Simulation summary

ZnTa3B8 (P6/mmm) by HSE => density of states N(E) averaged over approximately E_F ± 0.4 eV 0.200 states/eV per atom
Cs3F2Cl (P-3m1) by GGA-PBEsol => average volume per atom 30.5 Å^3/atom
RaCd2As2 (P-3m1) by HSE (remark: without LO-TO splitting) => highest-frequency Γ mode without LO–TO splitting 163 cm^-1
ZnMg3CdS2Te3 (Cm) by GGA-PBEsol => frequency of the lowest Γ-point optical mode (negative values denote imaginary frequencies) 39.85 cm^-1
SnSi3 (Cmcm) by r²SCAN => average volume per atom 23.4 Å^3/atom
GaAl3N4 (Amm2) by HSE => average volume per atom 11.1 Å^3/atom
Zn2Ni3CoSc6 (I4mm), +1.6% (001) biaxial strain by HSE => density of states N(E) averaged over approximately E_F ± 0.4 eV 0.498 states/eV per atom, strain energy per atom 5.102 meV atom⁻¹, average of the two in-plane principal stresses (tension taken as positive) 3.066 GPa
CuYMgAsP (Cm) by r²SCAN+D3(BJ)-ATM => formation energy per atom -1.04 eV per atom
Co2AgBO4 (I-42m) by rVV10 (remark: not the ground state) => directional harmonic mean hole mass ⟨1/m_h*⟩⁻¹ 1.738 m0, largest local spin magnetic moment μ_spin 2.496 μB
Ga3IrMg3Ge2 (P-62m) by rVV10 => average volume per atom 18.7 Å^3/atom
Cd6S5Se (R3m) by GGA-PBEsol (remark: without LO-TO splitting) => highest-frequency Γ mode without LO–TO splitting 293 cm^-1
TlIrTiMg (F-43m) by r²SCAN => mass per unit volume 11.45 g/cm³, avg. NN distance r_NN 2.806 angstrom, lattice constant a 6.479 angstrom, avg. NN distance at the Tl site (8 neighbors) 2.806 angstrom
α-ZnP2 (P43212), -1.5% uniaxial strain along [001] by r²SCAN => average volume per atom 19.5 Å^3/atom [experimental value: unstrained ZnP2 (P41212): volume = 19.99 Å³/atom (diffraction)]
AgZn2AlSO3 (Cm) by GGA-PBEsol => electron effective mass m* 0.19 m0
In2LaCsI6 (R3), +0.8% (0001) biaxial strain by HSE03 => calculated smallest direct gap 2.977 eV
In3Al3P5Bi (P3m1) by r²SCAN => average volume per atom 24.6 Å^3/atom
In6TeS5 (Cm) by rVV10 => calculated band gap 0.28 eV
Ca2Si3O8 (C2/m), constrained to the Ca2Ge3O8 lattice by LDA => calculated smallest direct gap 4.038 eV
MoSc2B6 (P6/mmm) by HSE (remark: doubtful: it includes the strain energy of another functional's geometry) => formation energy per atom -0.86 eV per atom
NbMg2N3 (C2/c) by GGA-PBEsol (remark: without LO-TO splitting) => highest-frequency Γ mode without LO–TO splitting 780 cm^-1
Mg4S2SeTe (Amm2) by HSE => calculated smallest direct gap 2.529 eV
FeVNb (Imma), +2.4% (010) biaxial strain by r²SCAN (remark: doubtful) => distance from niobium to the furthest atom in its first coordination sphere 3.024 angstrom, ε_⊥ (normal to the (010) plane) -1.918 %
AlGa3Sb3N (Pmm2) by HSE => density of states N(E) averaged over approximately E_F ± 0.2 eV 0.072 states/eV per atom, G_H 37.77 GPa, VRH Young's modulus 94.95 GPa, Voigt-Reuss-Hill Poisson ratio ν_VRH 0.257, v_L (polycrystal) 4.558 km s⁻¹, transverse elastic wave velocity in the polycrystal 2.607 km s⁻¹
B3P2Sb (P-4m2) by SCAN (remark: doubtful: it includes the strain energy of another functional's geometry) => formation energy per atom -0.07 eV per atom
AlZn2Au3 (Cmmm) by GGA-PBEsol => formation energy per atom -0.27 eV per atom
VTi2CN2 (Cm) by BLYP => net magnetization 0.00 μB per atom
GeSi5 (P3m1) by LDA => formation energy per atom 0.00 eV per atom
ZnN6 (C2) by HSE (remark: without LO-TO splitting) => highest-frequency Γ mode without LO–TO splitting 2296 cm^-1
NiPt2Ti (I4/mmm) by GGA-PBEsol => formation energy per atom -0.78 eV per atom
AuK5IBr3 (Cm) by r²SCAN => static dielectric constant 5.2
Mg2CaNAs (P4/mmm) by AM05 => average volume per atom 17.2 Å^3/atom
AuCs2Br (P4/mmm) by SevenNet-l3i5 (machine-learned potential) => average volume per atom 42.8 Å^3/atom